DFT results

crystal  symmetry  lab value  functional  remark  volume [Å³ per atom]
zinc-blende tin monocarbide  F-43m, cubic  -  MACE-MPA-0 (machine-learned potential)  -  16.1
HfVSi4  Pm  -  PET-OMat-S (machine-learned potential)  -  14.8
K2Na2AsCl  Pmn21, orthorhombic  -  PBEsol  -  29.5
ramsdellite manganese(IV) oxide  Pnma, orthorhombic  volume 9.85 Å³/atom (diffraction)  PET-OMat-S (machine-learned potential)  not the ground state  10.6
NiAs-type NiBi  P63/mmc  -  MACE-MPA-0 (machine-learned potential)  -  19.9
CoNiCu  P3m1  -  PBEsol  -  10.7
AlBN2  P-4m2  -  PW91  -  8.2
MnP-type PtGe  Pnma  volume 16.08 Å³/atom (diffraction)  r2SCAN  -  16.4